DFT results

DyCrO4 (I4122) by r2SCAN+U => mean atomic volume 13.1 Å³/atom [experiment: DyCrO4 (I41/amd): volume = 13.34 Å³/atom (diffraction)]
rhombohedral BiAlSe2 (R-3m) by r2SCAN+rVV10 => mean atomic volume 24.8 Å³/atom
Lu2NiTiO6 (R-3) by r2SCAN+U => mean atomic volume 11.4 Å³/atom
TaNbCrMn (P4mm) by r2SCAN meta-GGA => mean atomic volume 14.5 Å³/atom
orthorhombic Pr2Ga (Pnma) by r2SCAN meta-GGA => mean atomic volume 28.9 Å³/atom [experiment: volume = 28.10 Å³/atom (diffraction)]
rhombohedral AgIrTe2 (R-3m) by r2SCAN+rVV10 => mean atomic volume 27.2 Å³/atom
tetragonal Cs2AgAuBr2Cl4 (I4/mmm) by r2SCAN+rVV10 => mean atomic volume 30.1 Å³/atom
monoclinic LiTa4O8 (Cm) by r2SCAN meta-GGA => mean atomic volume 11.9 Å³/atom
SrCd2UO6 (R3) by r2SCAN meta-GGA => mean atomic volume 15.1 Å³/atom
rhombohedral Sr2La3CoFe4O15 (R3m) by r2SCAN+U => mean atomic volume 11.6 Å³/atom
monoclinic NiAu5 (C2/m) by r2SCAN meta-GGA => mean atomic volume 16.5 Å³/atom
monoclinic LaNbVO6 (C2) by r2SCAN+U => mean atomic volume 13.4 Å³/atom
orthorhombic La6SbS4 (Cmcm) by r2SCAN+rVV10 => mean atomic volume 27.9 Å³/atom
cubic K2NiCl6 (Fm-3m) by r2SCAN+U+rVV10 => mean atomic volume 23.5 Å³/atom
rhombohedral Ca3PtO6 (R-3) by r2SCAN meta-GGA => mean atomic volume 13.9 Å³/atom
monoclinic LaBi3Mn4O12 (Pm) by r2SCAN+U => mean atomic volume 12.2 Å³/atom